Benchmark for CoSn2F6·6H2O (P-1)

Volume
- calculated, r²SCAN+U+rVV10: 10.57 Å³/atom
- measured: 11.44 Å³/atom (diffraction)